Computed values

Crystal & Symmetry & System & measured & Method & Result \\
\hline
face-centered cubic aluminum & - & shear strain of +1.12% between the [001] and [110] directions & unstrained Al (Fm-3m): plasma energy 12.5 eV (298 K, intraband Drude strength, optical), product of resistivity and mean free path 7.6 10⁻¹⁶ Ω m² (single crystal, by Fuchs' model, residual resistivity against thickness) & DFT (PBEsol) & density of states within about 0.2 eV of the Fermi level 0.385 states/eV per atom; mean Fermi velocity 14.86 10⁵ m/s; Drude plasma energy (mean over directions) 12.38 eV; resistivity times mean free path, ρλ (mean over directions) 5.127 10⁻¹⁶ Ω m²; energy relative to the unstrained cell 0.397 meV/atom; shear stress 0.525 GPa \\
intermetallic V3Nb3Ir2 & R32 & - & - & DFT-LDA & density of states within about 0.2 eV of the Fermi level 0.759 states/eV per atom \\
magnesium aluminum nitride (Mg6Al2N) & Fm-3m & - & - & hybrid DFT (HSE06) & density of states within about 0.2 eV of the Fermi level 0.385 states/eV per atom \\
Nb3WCN2 & Imm2 & - & - & r2SCAN+SOC & density of states within about 0.2 eV of the Fermi level 0.342 states/eV per atom \\